[r2SCAN+U] KMn2(PO4)3 in #148: bulk modulus K = 78 GPa
[PBEsol] NbTc2Si in #86: bulk modulus K = 246 GPa
[r2SCAN] In2Si2O5 in #225: bulk modulus K = 36 GPa
[r2SCAN+U] LiNbO3-type MgTiO3 in R3c: bulk modulus K = 178 GPa [experiment: MgTiO3 (R-3): bulk modulus = 161 GPa (single crystal, high-pressure single-crystal X-ray diffraction)]